Calculations on the (100) surface of PtNiSi (P4/nmm) (12.4 Å film) with HSE yield a calculated energy gap of 0.00 eV. In the lab, bulk PtNiSi (P-62m) shows a band gap of 0 eV (metallic, no gap).
With HSE, we obtain for a (110) film of WMoPt4 (about 8 Å thick, with Ti for the outermost Mo) a calculated energy gap of 0.00 eV.
Calculations on the (110) surface of Y3AgZn2 (P4/mmm) (5.0 Å film) with HSE yield a calculated energy gap of 0.00 eV.
Calculations on the (110) surface of BaPo (Fm-3m) (5.0 Å film) with HSE yield a calculated energy gap of 2.69 eV.
Calculations on BaPbF₆(11-20) surface (R-3, no. 148) (7.4 Å film) with sX-LDA yield a calculated energy gap of 5.57 eV.
With HSE, we obtain for the (001) surface of AuCu3In (Imma) (12.7 Å film) a calculated energy gap of 0.00 eV.
With HSE06+D3, we obtain for a two-dimensional crystal of ZrSn₂SSe₅ (Cm, no. 8) (2 layers) a calculated energy gap of 1.12 eV.
With r²SCAN, we obtain for CeIrSb(010) surface (Pnma, no. 62) (4.5 Å film) a calculated energy gap of 0.00 eV.
Calculations on Ti2In (I4/mmm) with AM05 yield a calculated energy gap of 0.00 eV.
Calculations on a (110)-oriented film of Rh₄Pt₅ (about 12 Å thick ({100} on the underlying cubic axes)) with MS1 yield a calculated energy gap of 0.00 eV.
Calculations on the (100) surface of In4GaP5 (I-4) (18.3 Å film) with HSE yield a calculated energy gap of 1.69 eV. Measurements on bulk Ga0.2In0.8P (alloy, F-43m) find a band gap of 1.54 eV (single crystal, 300 K, direct, absorption).
Calculations on RhCo(110) surface (I4₁/amd, no. 141) (6.4 Å film) with HSE yield a calculated energy gap of 0.00 eV.
Calculations on delafossite ScCuO₂(11-20) surface (R-3m, no. 166) (4.8 Å film) with GGA-PBEsol yield a calculated energy gap of 2.08 eV. Experimentally, bulk ScCuO2 (3-layer polytype, R-3m) has an optical gap of 3.88 eV (powder, UV-vis absorption spectra).
With HSE, we obtain for CaZn₂AlSi(100) surface (I-4m2, no. 119) (6.0 Å film) a calculated energy gap of 0.00 eV.
With N12, we obtain for MgHg₄S₃Se₂ (F222, no. 22) (remark: doubtful: the gap is so narrow that the bands may be crossed or inverted) a calculated energy gap of 0.11 eV.
With HSE12s, we obtain for a two-dimensional crystal of W₂Mo₃S₄Se₆ (Cm, no. 8) (1 layer) a calculated energy gap of 1.89 eV.